DFT results

When C15 ZrCr2 (Fd-3m) is calculated with DFT-r2SCAN, the lattice parameter a is 7.093 Å, the density ρ is 7.268 g cm⁻³, the average nearest-neighbor distance is 2.652 Å, the d_min(Zr–first shell) is 2.941 Å and the maximum first-shell Zr–neighbour separation r_max is 3.071 Å. When ZrCr2 (Fd-3m) is measured, a = 7.204 Å (C15). When ZrCr2 (phase not stated) is measured, the density is 6.8 g/cm³.

When Mo3NbCN3 (P3m1) is calculated with DFT-r2SCAN, the lattice parameter a is 2.895 Å, the unit-cell parameter c is 11.45 Å, the density ρ is 8.688 g cm⁻³ and the average nearest-neighbor distance is 2.164 Å.

We ran DFT-PBEsol on La5P4Sb (C2/m) (biaxially strained by +1% in the (001) plane) and found that its lattice parameter a is 14.39 Å, its unit-cell edge length b is 4.319 Å, its unit-cell parameter c is 10.48 Å, its density ρ is 5.515 g cm⁻³, its average nearest-neighbor distance is 2.987 Å and its d_min(Sb–first shell) is 3.138 Å.

When AlBN2 (P-6m2) is calculated with r²SCAN+rVV10, the lattice parameter a is 2.859 Å, the unit-cell parameter c is 20.78 Å, the density ρ is 2.228 g cm⁻³ and the average nearest-neighbor distance is 1.651 Å.

We ran HSE06+D3 on HgI (I4/mmm) and found that its lattice parameter a is 5.048 Å, its unit-cell parameter c is 11.70 Å, its density ρ is 7.296 g cm⁻³, its average nearest-neighbor distance is 2.679 Å, its d_min(Hg–first shell) is 2.624 Å and its maximum first-shell Hg–neighbour separation r_max is 2.733 Å. When it is measured, a = 4.92, c = 11.61 Å (tetragonal) and the density is 7.7 g/cm³ (tetragonal, X-ray density).

When C20H12Br2N4O4 (Cc) is calculated with rVV10, the lattice parameter a is 10.77 Å, the unit-cell edge length b is 9.374 Å, the unit-cell parameter c is 18.21 Å, the density ρ is 1.937 g cm⁻³, the average nearest-neighbor distance is 1.210 Å and the conventional-cell β is 97.14 °. In the lab, it shows a = 11.369, b = 9.356, c = 18.41 Å (single crystal, 293.1 K, single-crystal diffraction, on the paper's own axes).

When SnGe3 (P3m1) is calculated with DFT-r2SCAN, the lattice parameter a is 4.149 Å, the unit-cell parameter c is 13.84 Å, the density ρ is 5.420 g cm⁻³ and the average nearest-neighbor distance is 2.528 Å.

When ZnMg4S5 (R3m) (-0.75% [11-20] uniaxial strain) is calculated with DFT-HSE06, the lattice parameter a is 3.966 Å, the unit-cell parameter c is 48.73 Å, the density ρ is 2.436 g cm⁻³, the average nearest-neighbor distance is 2.413 Å, the d_min(S–first shell) is 2.348 Å and the maximum first-shell S–neighbour separation r_max is 2.451 Å.

We ran DFT-r2SCAN on PbO2 (Pnma) (biaxially strained by +0.75% in the (010) plane) and found that its lattice parameter a is 8.162 Å, its unit-cell edge length b is 3.501 Å, its unit-cell parameter c is 5.685 Å, its density ρ is 9.780 g cm⁻³, its average nearest-neighbor distance is 2.220 Å and its d_min(Pb–first shell) is 2.205 Å. Experimentally, unstrained PbO2 (plattnerite, P42/mnm) has a density of 9.375 g/cm³ (given as specific gravity).

We ran DFT-r2SCAN on Sc8Si4TeSe3 (R-3m) and found that its lattice parameter a is 7.779 Å, its unit-cell parameter c is 19.51 Å, its density ρ is 4.075 g cm⁻³ and its average nearest-neighbor distance is 2.722 Å.

We ran DFT-r2SCAN on InAlGaPdIr2Ta3 (Pm) (-0.75% [001] uniaxial strain) and found that its lattice parameter a is 7.561 Å, its unit-cell edge length b is 2.933 Å, its unit-cell parameter c is 7.529 Å, its density ρ is 14.23 g cm⁻³, its average nearest-neighbor distance is 2.658 Å and its d_min(In–first shell) is 2.702 Å.

We ran DFT-r2SCAN on AgCuTiF8 (P3m1) (at p = 12 GPa) and found that its lattice parameter a is 6.135 Å, its unit-cell parameter c is 3.929 Å, its density ρ is 4.815 g cm⁻³, its average nearest-neighbor distance is 1.884 Å, its d_min(F–first shell) is 1.836 Å and its maximum first-shell F–neighbour separation r_max is 1.968 Å.

When AgLuO2 (P63/mmc) is calculated with DFT-HSE06, the lattice parameter a is 3.435 Å, the unit-cell parameter c is 12.45 Å, the density ρ is 8.215 g cm⁻³, the average nearest-neighbor distance is 2.110 Å, the d_min(Lu–first shell) is 2.243 Å and the maximum first-shell Lu–neighbour separation r_max is 2.243 Å.

When AlGa5N4P2 (R3) is calculated with DFT-r2SCAN, the lattice parameter a is 5.876 Å, the unit-cell parameter c is 16.75 Å, the density ρ is 4.908 g cm⁻³ and the average nearest-neighbor distance is 2.023 Å.

We ran DFT-HSE06 on LiIrSi2O6 (R3) and found that its lattice parameter a is 4.832 Å, its unit-cell parameter c is 12.60 Å, its density ρ is 6.868 g cm⁻³ and its average nearest-neighbor distance is 1.792 Å.

We ran DFT-r2SCAN on La4AsPTe2 (Pmm2) (biaxially strained by -1% in the (001) plane) and found that its lattice parameter a is 4.352 Å, its unit-cell edge length b is 6.257 Å, its unit-cell parameter c is 9.147 Å, its density ρ is 6.112 g cm⁻³, its average nearest-neighbor distance is 3.024 Å and its d_min(As–first shell) is 2.992 Å.